First-principles data

Q: What does HSE06 hybrid DFT give for CsICl6 in R-3m?
A: The V/N is 35.0 Å^3/atom.

Q: What does MACE-MPA-0 (machine-learned potential) give for NiCo2W in No. 123?
A: The V/N is 11.7 Å^3/atom.

Q: What does r²SCAN+SOC give for Zr4C2PSe in No. 187?
A: The V/N is 16.2 Å^3/atom.

Q: What does DFT (PBEsol) give for GaIn2AlPAs3 in No. 8?
A: The V/N is 24.7 Å^3/atom.

Task: estimate the PET-OMat-S (machine-learned potential) result for Sn2Cu2AuPd in No. 74.
Answer: V/N 18.0 Å^3/atom

Q: What does MACE-MPA-0 (machine-learned potential) give for CdGePAs in No. 24?
A: The V/N is 24.6 Å^3/atom.

Task: estimate the r2SCAN meta-GGA result for Ir2Ti3Ge3 in No. 189.
Answer: V/N 15.8 Å^3/atom

Q: What does SevenNet-l3i5 (machine-learned potential) give for NiCoTe4 in No. 12?
A: The V/N is 23.3 Å^3/atom.

Task: estimate the DFT (PBEsol) result for AlCrGa2O6 in No. 146.
Answer: V/N 9.4 Å^3/atom

Task: estimate the r²SCAN+rVV10 result for CrTa4 in No. 87.
Answer: V/N 16.6 Å^3/atom

Task: estimate the HSE06 hybrid DFT result for Ag2NaCl3 in No. 139.
Answer: V/N 22.2 Å^3/atom

Task: estimate the TM result for BiCdO3 in No. 146.
Answer: V/N 14.5 Å^3/atom

Task: estimate the EAM (force field) result for CuNi3 in No. 44.
Answer: V/N 11.3 Å^3/atom

Task: estimate the HSE06 hybrid DFT result for CdMgRbCsSb2 in No. 25.
Answer: V/N 35.9 Å^3/atom

Task: estimate the PET-OMat-S (machine-learned potential) result for Co2AuCuSn4 in P-3m1.
Answer: V/N 19.0 Å^3/atom

Task: estimate the SevenNet-0+D3(BJ) (machine-learned potential) result for fluorite calcium fluoride.
Answer: V/N 13.7 Å^3/atom
Experiment gives it a volume of 13.58 Å³/atom (diffraction).

Task: estimate the DFT-LDA result for 2H-silver.
Answer: V/N 16.1 Å^3/atom
Measurements on it find a volume of 17.81 Å³/atom (diffraction).

Task: estimate the r2SCAN meta-GGA result for PtMg2H4 in No. 69.
Answer: V/N 8.9 Å^3/atom

Task: estimate the PET-OMat-S (machine-learned potential) result for MoAs2 in P21.
Answer: V/N 17.3 Å^3/atom
When MoAs2 (C2) is measured, the volume is 16.77 Å³/atom (diffraction).

Q: What does r2SCAN meta-GGA give for Al8Pt4MoTaTi2 in No. 42?
A: The V/N is 15.5 Å^3/atom.

Task: estimate the r2SCAN meta-GGA result for FeTa5 in No. 123.
Answer: V/N 16.9 Å^3/atom

Task: estimate the MACE-MPA-0 (machine-learned potential) result for Bi2Sc5Sb2Te in No. 12.
Answer: V/N 26.3 Å^3/atom

Q: What does DFT (PBEsol) give for BaAu2SnS4 in I222?
A: The V/N is 25.4 Å^3/atom.

Task: estimate the HSE06 hybrid DFT result for Zr2B in No. 12.
Answer: V/N 16.9 Å^3/atom

Q: What does r2SCAN meta-GGA give for Pd4Se in No. 43?
A: The V/N is 16.0 Å^3/atom.

Task: estimate the HSE06 hybrid DFT result for hexagonal diamond Si in P63/mmc.
Answer: V/N 20.1 Å^3/atom
When Si (Fd-3m) is measured, the volume is 20.02 Å³/atom (298 K, diffraction).

Task: estimate the r²SCAN+D3(BJ) result for In2Hf6S in No. 225.
Answer: V/N 21.2 Å^3/atom

Q: What does DFT (PBEsol) give for Al2CuAgTe4 in No. 121?
A: The V/N is 28.4 Å^3/atom.

Task: estimate the PET-OMat-S+D3(BJ) (machine-learned potential) result for HgCd2Mg3Te6 in No. 8.
Answer: V/N 33.9 Å^3/atom

Q: What does r2SCAN meta-GGA give for HgZn2MgSeTe3 in No. 6?
A: The V/N is 29.6 Å^3/atom.

Task: estimate the DFT (PBEsol) result for Ga6N2P3As in No. 8.
Answer: V/N 17.2 Å^3/atom

Task: estimate the rev-vdW-DF2 result for Zr4N4AtI3 in Fmm2.
Answer: V/N 24.6 Å^3/atom